First-principles data

crystal, symmetry, case, lab value, functional, remark, result
trigonal ZnLiRbO2, "P3m1, no. 156", -, -, PET-OMAD-S (machine-learned potential), -, lowest optical phonon at the zone centre (negative if imaginary) 86.51 cm⁻¹; mean lattice thermal conductivity at 300 K 4.926 W/(m K); lattice thermal conductivity across the c axis at 300 K 5.473 W/(m K); lattice thermal conductivity along the c axis at 300 K 3.831 W/(m K); mean lattice thermal conductivity at 300 K with a single isotope of each element 4.991 W/(m K)
LaCoSi, P4/nmm, -, -, DFT (PBEsol), -, density of states within about 0.4 eV of the Fermi level 0.688 states/eV per atom; spin polarisation near the Fermi level 12.38 %; largest spin moment on one atom 0.298 μB
orthorhombic GaZn2CsSe4, "I222, no. 23", -, -, optB86b-vdW+U, -, volume 30 Å³/atom
rhombohedral SnInAlSrO6, "R3, no. 146", -1% biaxial strain parallel to (11-20), -, DFT (r2SCAN), -, lattice constant a 5.279 Å; lattice constant c 17.54 Å; density 5.188 g/cm³; mean distance to the nearest neighbour 2.026 Å; shortest distance from In to its first shell of neighbours 2.089 Å; longest distance from In to its first shell of neighbours 2.290 Å
rhombohedral ordered AlP0.125As0.75Sb0.125, "R3m, no. 160", -, -, DFT (PBEsol), -, mean electron effective mass 0.33 m_e
rhombohedral NiSrF6, "R-3, no. 148", -, NiSrF6 (R-3m): volume = 12.02 Å³/atom (diffraction), PBEsol+U, -, volume 14 Å³/atom
tetragonal GaK2Cl5, "I4mm, no. 107", -, -, DFT (r2SCAN), -, highest zone-centre vibration of the computed cell 370.7 cm⁻¹
rhombohedral ordered Sc0.2Al0.4Ga0.4N, "R3m, no. 160", -, -, SevenNet-l3i5 (machine-learned potential), -, formation energy -1.1 eV/atom
orthorhombic As2Te5, "Fdd2, no. 43", -, -, PET-OMat-S (machine-learned potential), -, formation energy 0.1 eV/atom
orthorhombic VMg3O4, "Cmmm, no. 65", -, -, hybrid DFT (HSE06), not the ground state, largest spin moment on one atom 2.405 μB
RbGeP, R3m, -, -, PET-OMat-S (machine-learned potential), -, lowest optical phonon at the zone centre (negative if imaginary) 67.60 cm⁻¹; mean lattice thermal conductivity at 300 K 4.009 W/(m K); lattice thermal conductivity across the c axis at 300 K 4.948 W/(m K); lattice thermal conductivity along the c axis at 300 K 2.131 W/(m K); mean lattice thermal conductivity at 300 K with a single isotope of each element 4.168 W/(m K)
trigonal Cd5ZnS2Te4, "P3m1, no. 156", -, -, PET-MAD-S 1.6 (machine-learned potential), without LO-TO splitting, highest zone-center phonon frequency 296 cm-1
orthorhombic Mg4SO3, "Amm2, no. 38", -, -, SCAN+rVV10, -, formation energy -2.5 eV/atom
hexagonal ZnRuNb, "P63/mmc, no. 194", -, -, vdW-DF-cx, -, volume 15 Å³/atom
zincblende AlSb, -, shear strain of +2.25% between the [110] and [001] directions, -, DFT (LDA), -, energy relative to the unstrained cell 1.728 meV/atom; shear stress 0.858 GPa
orthorhombic TiSi2C3, "Pmm2, no. 25", keeping the ZrSi2C3 lattice, -, hybrid DFT (HSE06), -, calculated band gap 2.1 eV
tetragonal GaTiZr2, "P4/mmm, no. 123", -, -, hybrid DFT (HSE06), -, density of states within about 0.2 eV of the Fermi level 0.630 states/eV per atom; mean Fermi velocity 3.850 10⁵ m/s
rhombohedral InB4P5, "R3m, no. 160", -, -, DFT (r2SCAN), -, volume 14 Å³/atom
Ti7Ge, Pm-3, -, -, MACE-MPA-0 (machine-learned potential), -, lowest optical phonon at the zone centre (negative if imaginary) 102.2 cm⁻¹
tetragonal Mo3TaTi2, "P4mm, no. 99", -, -, DFT (r2SCAN), -, volume 16 Å³/atom
monoclinic GaInS3, "P21/m, no. 11", -, GaInS3 (P61): band gap = 2.73 eV (imaging spectroscopic ellipsometry), HISS, -, calculated smallest direct gap 3.135 eV
orthorhombic ordered Sn0.125Ge0.125Si0.75, "Pmm2, no. 25", pressure: 3 GPa, -, hybrid DFT (HSE06), -, calculated smallest direct gap 0.795 eV
trigonal ordered In0.75Ga0.25Sb0.25As0.75, "P3m1, no. 156", -, -, DFT (PBEsol), without LO-TO splitting, highest zone-center phonon frequency 233 cm-1
rhombohedral GaAgS2, "R3m, no. 160", -, GaAgS2 (I-42d): volume = 21.15 Å³/atom (diffraction), DFT (r2SCAN), -, volume 19 Å³/atom